DFT results

In the lab, CoSnF6 (R-3) shows a volume of 13.65 Å³/atom (diffraction). CoSnF₆ in R3̄ was studied in r2SCAN, where its atomic volume equals 13.3 Å³/atom.

SrLaNiO₄ in Cmcm was studied in r2SCAN, where its cell length a equals 5.413 Å, its b-axis lattice constant equals 12.24 Å and its c-axis lattice parameter equals 5.427 Å.

Within PBEsol, a (100)-oriented surface of CoPSe (cobalt phosphoselenide) in Pca2₁ (11.0 Å film) is found to have an ionization energy of 4.98 eV.

Within r2SCAN, VMo₇ in R3̄m is found to have a density of states N(E) averaged over approximately EF ± 0.4 eV of 0.526 states/eV per atom.